Calculated properties

AuGaSe2 (space group C2)
functional: PBEsol
cell volume per atom: 23.1 A^3/atom

Mn2N (space group P63/mmc), +3.6% biaxial strain in the (0001) plane
functional: TPSS
cell volume per atom: 9.1 A^3/atom

IrRe3 (space group Pm-3m)
functional: vdW-DF-cx
cell volume per atom: 14.5 A^3/atom

NaAg2InCl6 (space group R3)
functional: WC
cell volume per atom: 24.2 A^3/atom

ZrTiNi2Ge4 (space group P4mm), 20 GPa
functional: r2SCAN
cell volume per atom: 13.6 A^3/atom

Pd6HfSn (space group Fm-3m)
functional: PET-OMAD-S (machine-learned potential)
cell volume per atom: 15.5 A^3/atom

TiCoCuAl (space group Pmm2)
functional: PET-OMat-S (machine-learned potential)
cell volume per atom: 13.3 A^3/atom

RhAgCu4 (space group P4/mmm)
functional: BEEF-vdW
cell volume per atom: 13.7 A^3/atom

BaAl2TiO6 (space group R-3)
functional: PET-OMat-S (machine-learned potential)
cell volume per atom: 13.9 A^3/atom

P (phosphorus) (space group R-3m)
functional: LDA
cell volume per atom: 21.9 A^3/atom
measured: P (Cmce): volume = 19.03 Å³/atom (293 K, diffraction)

InAl3Sb2As2 (space group Cm)
functional: r2SCAN
cell volume per atom: 27.4 A^3/atom

CeMg2Si2-type BaPd2As2
functional: rSCAN
cell volume per atom: 22.4 A^3/atom